formula & symmetry & case & functional & result & experimental value \\
\hline
zinc-blende boron phosphide & F$\bar{4}$3m & uniaxial [111] strain of +0.5% & GFN1-xTB (tight binding) & atomic volume 12.0 Å3/atom & unstrained BP (F-43m): volume = 11.77 Å³/atom (diffraction) \\
Nb3Sb & Pm-3n & -1.2% uniaxial strain along [001] & DFT-PBE & total energy per atom referenced to zero strain 2.268 meV per atom; longitudinal stress in uniaxial tension (+) or compression (−) -3.221 GPa & - \\